Simulation summary

1. Ta2Nb2CN3 [#156], (11-20) surface, slab thickness = 7.5 Å: PBE electronic DOS in a window of about ±0.2 eV centered on the Fermi energy 0.564 states/eV per atom
2. Ti2Ni2GeSi [#11]: PET-OMat-S (machine-learned potential) Voigt–Reuss–Hill shear modulus 80.28 GPa, VRH Young's modulus 206.3 GPa, νH 0.285, vL (polycrystal) 6.462 km s⁻¹, transverse wave speed cT in a polycrystalline solid 3.543 km s⁻¹, Debye temperature (elastic) 492.9 K
3. SnSb2Te4 [R-3m]: r2SCAN+rVV10 formation energy from the elements -0.2 eV per atom [measured: formation enthalpy -143.6 kJ/mol (powder, 298 K, EMF of concentration cells)]
4. MgCdPb2O4 [#107]: r²SCAN electron effective mass m* 0.38 m₀